{"formula": "Ge2Se5", "sg": "I4_1cd", "xc": "r2SCAN+rVV10", "formation energy [eV/atom]": -0.25}
{"formula": "GeV2S4", "sg": "P-3m1", "xc": "DFT-r2SCAN", "magnetic moment [μB/atom]": 0.00}
{"formula": "SrMo2O4", "sg": "P4/mbm", "xc": "DFT-r2SCAN", "remark": "the magnetic order is undecided", "largest atomic moment [μB]": 0.77, "magnetisation [T]": 0.00, "size of the spin polarisation at Fermi level [%]": 0.00, "lead of parallel spins over the best other order [meV per magnetic atom]": -56}
{"formula": "Ag2Cu3O6", "sg": "P-1", "xc": "r2SCAN+DMFT at 600 K, paramagnetic", "largest instantaneous local moment along one axis by DMFT [μB]": 0.85, "paramagnet's largest lasting local moment along one axis by DMFT [μB]": 0.33, "paramagnet's gap by DMFT [eV]": 0.0}
{"formula": "Ti4CrMnInSb", "sg": "Pmm2", "xc": "DFT-r2SCAN", "largest atomic moment [μB]": 3.41, "magnetisation [T]": 0.07, "size of the spin polarisation at Fermi level [%]": 54}
{"formula": "A-type Ce2O3", "xc": "r2SCAN+U", "volume [Å³/atom]": 15.9, "measured": "Ce2O3 (P321): volume 15.80 Å³/atom (diffraction)"}
{"formula": "MnScTiO5", "sg": "P21/c", "xc": "r2SCAN+U", "largest atomic moment [μB]": 3.29, "magnetisation [T]": 0.00, "lead of parallel spins over the best other order [meV per magnetic atom]": -4}
{"formula": "paramelaconite (Cu4O3)", "xc": "r2SCAN+U+rVV10", "formation energy [eV/atom]": -0.70}
{"formula": "HfMn2C2", "sg": "P-1", "xc": "DFT-r2SCAN", "formation energy [eV/atom]": -0.41}
{"formula": "Sr3Nb2As4", "sg": "Pmc2_1", "xc": "DFT-r2SCAN", "magnetic moment [μB/atom]": 0.00}
{"formula": "NiGaSbS4", "sg": "Pnma", "xc": "r2SCAN+rVV10", "volume [Å³/atom]": 21.0}
{"formula": "Na2MoO3(O2)", "sg": "P1", "case": "no spin", "xc": "r2SCAN+rVV10", "volume [Å³/atom]": 12.5}
{"formula": "NaMoRe2O6", "sg": "P-1", "xc": "r2SCAN+rVV10", "volume [Å³/atom]": 11.6}
{"formula": "Zn2Fe2Tc2O9", "sg": "P-3c1", "xc": "DFT-HSE06", "calculated band gap [eV]": 2.63}
{"formula": "BiAlO3", "sg": "Pbam", "xc": "DFT-HSE06", "calculated least direct gap [eV]": 3.22}
{"formula": "SrSiN2", "sg": "I-42d", "xc": "DFT-HSE06", "calculated band gap [eV]": 4.64, "measured": "SrSiN2 (P21/c): optical gap 4.2 eV (roughly, at an unstated temperature)"}
{"formula": "LaBiO2", "sg": "C2/m", "xc": "r2SCAN+rVV10", "density [g/cm³]": 7.74, "energy above competing phases [meV/atom]": 50, "cohesive energy [eV/atom]": 5.70, "states at Fermi level [per eV per atom]": 0.03}
{"formula": "Cu2AsF", "sg": "P1", "xc": "r2SCAN+rVV10", "magnetic moment [μB/atom]": 0.00}
{"formula": "Ba2HgIrO6", "sg": "Fm-3m", "case": "(110)-oriented surface", "xc": "r2SCAN+rVV10", "remark": "perhaps lowered by a distortion", "surface energy [J/m2]": 0.92}
{"formula": "Ni2Cu3Bi3", "sg": "P-3", "xc": "r2SCAN+rVV10", "remark": "the magnetic order is undecided", "largest atomic moment [μB]": 0.83, "magnetisation [T]": 0.09, "size of the spin polarisation at Fermi level [%]": 28, "lead of parallel spins over the best other order [meV per magnetic atom]": 0.0}
{"formula": "Mo3Cr", "sg": "P4/nmm", "case": "(101) surface", "xc": "DFT-r2SCAN", "work function [eV]": 3.84}
{"formula": "CuAuTa2Se5", "sg": "P3m1", "xc": "r2SCAN+rVV10", "magnetic moment [μB/atom]": 0.00}
{"formula": "ZrSi2N4", "sg": "I-4", "xc": "DFT-r2SCAN", "bulk modulus [GPa]": 137}
{"formula": "Ni2Cu", "sg": "P-3m1", "xc": "DFT-r2SCAN", "volume [Å³/atom]": 10.8}